When Ta2AlSe2 (space group R-3m) is calculated with LAK, the electronic DOS in a window of about ±0.2 eV centered on the Fermi energy is 0.441 states/eV per atom. When Sc2Se3 (space group Pnma) is calculated with PBE0-1/3, the calculated direct gap Eg,dir is 2.124 eV and the optical transition energy (median) is 5.729 eV. As measured, Sc2Se3 (Fddd) has a band gap of 2.13 eV. We ran DFT-HSE06 on Zr2N2Te (space group Immm) (+3% biaxial strain in the (001) plane, other dimensions held) and found that its avg. NN distance rNN is 2.350 angstrom, its minimum first-shell coordination distance d_min of Te is 3.050 angstrom and its longest center-to-vertex distance in the Te coordination polyhedron is 3.050 angstrom. We ran PET-OMAD-S+D3(BJ) (machine-learned potential) on tetragonal CHN (at 2 GPa) (remark: without LO-TO splitting) and found that its top zone-centre optical mode is 3015 cm⁻¹. When La2Zn2Cu (space group C2/m) is calculated with DFT-r2SCAN, the bulk modulus B is 52 GPa. We ran PET-OMat-S (machine-learned potential) on L12 PuPd3 (remark: not the ground state) and found that its E_f is -0.65 eV atom⁻¹. When Ba2CdAs2 (space group Ibam) is calculated with WC (remark: doubtful: it includes the strain energy of another functional's geometry), the E_f is -1.01 eV atom⁻¹. We ran DFT-r2SCAN on CaSn2Bi2 (space group R-3m) and found that its a-axis lattice constant is 4.538 angstrom, its unit-cell edge length c is 27.41 angstrom, its theoretical density is 7.086 g/cm³, its avg. NN distance rNN is 3.092 angstrom, its minimum first-shell coordination distance d_min of Bi is 3.043 angstrom and its longest center-to-vertex distance in the Bi coordination polyhedron is 3.285 angstrom. When CuIn5 (space group Cmmm) is calculated with DFT-r2SCAN, the theoretical density is 7.580 g/cm³, the avg. NN distance rNN is 2.991 angstrom, the a-axis lattice constant is 4.277 angstrom, the b-axis lattice constant is 13.36 angstrom, the unit-cell edge length c is 4.889 angstrom and the avg. NN distance at the Cu site (12 neighbors) is 3.150 angstrom. When CoNi3GeSi3 (space group Pm) is calculated with PET-OMat-S (machine-learned potential), the GH is 68.34 GPa, the Hill-averaged Young's modulus is 180.1 GPa, the Hill-averaged Poisson ratio is 0.318, the vL (polycrystal) is 6.240 km s⁻¹, the polycrystalline shear wave velocity is 3.226 km s⁻¹ and the elastic Debye temperature θD is 464.7 K. We ran HSE06@PBE on alpha-LiIO3 (-1% uniaxial strain along [0001]) and found that its calculated bandgap is 4.64 eV. In experiments on unstrained LiIO3 (P63), the band gap is 4.37 eV (room-temperature experimental gap). When Pb4CdTe5 (space group P-6m2) is calculated with DFT-HSE06, the calculated bandgap is 0.43 eV. We ran DFT-PBEsol on MgCdSSe (space group R3m) (+1.5% uniaxial strain along [0001], other dimensions held) and found that its calculated bandgap is 1.11 eV. We ran DFT-r2SCAN on CoPt4Fe3 (space group I4/mmm) (remark: not the ground state) and found that its total magnetic moment per atom is 1.37 μ_B/atom. We ran PBEsol+DMFT on FeCu4Ni4 (space group I4/mmm) and found that its calculated bandgap is 0.00 eV. We ran SCAN+rVV10 on FeIr3 (space group Cmcm) and found that its electronic DOS in a window of about ±0.4 eV centered on the Fermi energy is 0.875 states/eV per atom and its largest atomic spin magnetic moment is 3.051 μ_B. When In6AlSb7 (space group R3) is calculated with SevenNet-0+D3(BJ) (machine-learned potential), the V/N is 34.2 Å^3/atom. We ran DFT-r2SCAN on InAlNSb (space group P3m1) and found that its E_f is -0.19 eV atom⁻¹. When CaMg (space group Pm-3m) is calculated with rSCAN, the V/N is 31.5 Å^3/atom. We ran TASK on Pb2Sn2STe3 (space group Pmmm) (remark: doubtful) and found that its mh* (harmonic average over directions) is 0.065 mₑ. When MnRh2Cd4 (space group P4/mmm) is calculated with vdW-DF2, the total magnetic moment per atom is 0.00 μ_B/atom. When C2H6Cl2SO (space group P21) is calculated with HSE06+D3, the calculated bandgap is 3.87 eV. We ran DFT-r2SCAN on FeRuZn6 (space group Cmcm) (+1.5% shear strain between [010] and [001]) and found that its electronic DOS in a window of about ±0.4 eV centered on the Fermi energy is 0.276 states/eV per atom, its largest atomic spin magnetic moment is 2.485 μ_B, its energy relative to the unstrained structure is 0.815 meV per atom and its stress in shear is 1.304 GPa. We ran PET-OMAD-S (machine-learned potential) on Pd2Si3 (space group P63/mmc) and found that its lowest zone-center optical phonon frequency (negative if imaginary) is 49.19 cm⁻¹.